Computed values

Ni₆Cu₃Ga₂Si (space group P3̄m1, no. 164) was studied in r2SCAN meta-GGA, where its formation energy equals -0.27 eV per atom. Within r2SCAN meta-GGA, K₂Cu₇ZnS₆ (space group Cmm2, no. 35) is found to have a formation energy of -0.56 eV per atom. Within r2SCAN+rVV10, TiNb₁₂Se₂₅ (space group R3m, no. 160) is found to have a formation energy of -1.03 eV per atom. LaIrS₃ (space group Pnma, no. 62) was studied in r2SCAN meta-GGA, where its formation energy equals -1.50 eV per atom. Within r2SCAN meta-GGA, Ta5Zn (space group P21/m) is found to have a formation energy of 0.03 eV per atom. CsCrGeSeS₃ (space group R3̄, no. 148) was studied in r2SCAN meta-GGA, where its formation energy equals -0.93 eV per atom. Within r2SCAN meta-GGA, Sc₃BiAs (space group Pnma, no. 62) is found to have a formation energy of -1.02 eV per atom. Be₂Si₂C₃ (space group P4₂/nmc, no. 137) was studied in r2SCAN meta-GGA, where its formation energy equals -0.16 eV per atom. CsY3Te4 (space group R-3m) was studied in r2SCAN+rVV10, where its formation energy equals -1.61 eV per atom. Ba₆CaNi₂W₃O₁₈ (space group I4/m, no. 87) was studied in r2SCAN meta-GGA, where its formation energy equals -2.76 eV per atom. CaSiF₆ (space group P3̄1c, no. 163) was studied in r2SCAN meta-GGA, where its formation energy equals -3.77 eV per atom. Experiment gives CaSiF6 (tetragonal) a formation enthalpy of -2824 kJ/mol (298.15 K). Within r2SCAN meta-GGA, SiC (space group Pnma, no. 62) is found to have a formation energy of -0.23 eV per atom. In experiments on SiC (phase not stated), the formation enthalpy is -65.3 kJ/mol (298 K, marked uncertain). Within HSE06 hybrid DFT, Mg₃₈GeO₄₀ (space group P1, no. 1) is found to have a formation energy of -2.75 eV per atom. Ti₂BiO (space group I4/mmm, no. 139) was studied in r2SCAN meta-GGA, where its formation energy equals -1.29 eV per atom. AlF₃ (space group P2₁/m, no. 11) was studied in r2SCAN meta-GGA, where its formation energy equals -3.84 eV per atom. In the lab, AlF3 (R-3c) shows a formation enthalpy of -1510 kJ/mol (298 K, Kubaschewski thermochemical tables). Within HSE06 hybrid DFT, Pb₁₆PdZr₁₅O₄₈ (space group R3, no. 146) is found to have a formation energy of -2.41 eV per atom. Ti₂Ge (space group P4/nmm, no. 129) was studied in r2SCAN meta-GGA, where its formation energy equals -0.65 eV per atom. Sc₄ZrTi₂N₈ (space group Immm, no. 71) was studied in r2SCAN meta-GGA, where its formation energy equals -1.87 eV per atom. Within r2SCAN meta-GGA, Zr8N7 (space group Fm-3m) is found to have a formation energy of -1.83 eV per atom. Within SCAN, Be₄ThN₄ (space group I4/mcm, no. 140) is found to have a formation energy of -1.34 eV per atom. Within r2SCAN meta-GGA, CaF2-type PtAl₂ is found to have a formation energy of -0.97 eV per atom. Experimentally, it has a formation enthalpy of -252 kJ/mol (quoted from the de Boer and Pretorius compilations). Within r2SCAN meta-GGA, CaTl₂Sb₂ (space group R3̄m, no. 166) is found to have a formation energy of -0.38 eV per atom. Nd₂Sc₁₃Hf₁₅N₃₀ (space group C2/m, no. 12) was studied in r2SCAN meta-GGA, where its formation energy equals -2.04 eV per atom. AlCr₂O₆ (space group P4₂/mnm, no. 136) was studied in r2SCAN meta-GGA, where its formation energy equals -2.32 eV per atom.